Calculated properties

crystal	symmetry	system	lab value	functional	remark	ionization potential (IP) [eV]
Sc3GaO6(10-11)	R-3, No. 148	top layer a half layer of Sc, then O and O, from the bulk band edges	-	r²SCAN	-	6.0
Sr2Co(PO4)2	P21/c	(100) surface, ending in SrO over O, from the bulk band edges	-	r2SCAN+U	-	5.6
marinite lithium manganese sulfate(100)	-	top layer O (out of SO), then S (out of SO) and O, from the bulk band edges	-	r2SCAN+U	-	8.9
α-ferric oxide(10-11)	-	top layer O, then Fe, from the bulk band edges	Fe2O3 (hematite (alpha, corundum type), R-3c): ionisation energy 6.6 eV (film, photoelectron spectroscopy)	HSE	-	7.6
Ca5Al2Si3O14	C2/c	(10-1) surface, ending in Si over CaO, from the bulk band edges	-	r²SCAN	-	5.7
Mg6Sn2Ge(001)	Immm, No. 71	top layer Mg2Sn, then Mg2Ge, from the bulk band edges	-	HSE	-	4.1
GaRuO4(11-1)	P2_1/c, No. 14	top layer O, then GaRuO2, from the bulk band edges	-	r²SCAN	-	6.9
BaAg2Te2(210)	Pnma, No. 62	top layer 2 Ag, then Ba, from the bulk band edges	-	r2SCAN+rVV10	-	4.2
NbVO4(310)	I4_1md, No. 109	top layer 2 O, then 2 O, NbV and 2 O, from the bulk band edges	-	r2SCAN+U	-	6.1
Hg2SnS2Br2(100)	P2_1/c, No. 14	top layer Br, then Hg, from the bulk band edges	-	r2SCAN+rVV10	-	6.1
layered LiRhO2	R-3m	(10-14) surface, ending in LiRhO2 over LiRhO2, from the bulk band edges	-	HSE	-	5.2
BaPr2ZnO5(102)	I4/mcm, No. 140	top layer Pr, then O, from the bulk band edges	-	r²SCAN	4f levels left out	4.2
K2NaNiF6	I4/mmm	(101) surface, ending in half a plane of Na over K, from the bulk band edges	-	r2SCAN+U	-	5.4
Zn2OS(001)	I-42d, No. 122	top layer a half layer of Zn, then OS, from the bulk band edges	-	r²SCAN	-	5.7
BaP2O6	P212121	(010) surface, ending in O over P and 2 O, from the bulk band edges	-	r²SCAN	-	9.0
HgP2(0001)	R3m, No. 160	top layer P, then P and Hg, from the bulk band edges	-	HSE	-	5.1
Cu3Ga2(SeO3)6(010)	P2_1/c, No. 14	top layer Cu (out of CuGa2), then 3 O (out of 4 O), SeO, Cu, SeO (out of Se2O), 2 O, a half layer of O and Se2O, from the bulk band edges	-	r²SCAN	-	6.5
BaSn2O3	C2/c	(110) surface, ending in O over 2 Sn, O and Ba2O2, from the bulk band edges	-	HSE	-	4.6
Rb2SrCr2O8(01-12)	R-3m, No. 166	top layer O, then Rb, from the bulk band edges	-	r²SCAN	-	7.0
Ca2Fe3O8(01-1)	P-1, No. 2	top layer O, then O and Ca, from the bulk band edges	-	HSE	-	6.7
Ba7CaIr2O12	R32	(10-11) surface, ending in Ba over O, from the bulk band edges	-	r²SCAN	The ionisation energy lies outside the usual range, so it may be wrong	2.9
Ba3Sr3As2P4(10-11)	P-62m, No. 189	top layer a half layer of Sr, then Ba, from the bulk band edges	-	HSE	-	2.9
Ti3SnO8(001)	Immm, No. 71	top layer 2 O, then Ti3SnO4, from the bulk band edges	-	HSE	-	8.1
YCrO4F(001)	C2/m, No. 12	top layer O, then Cr, from the bulk band edges	-	r²SCAN	-	8.7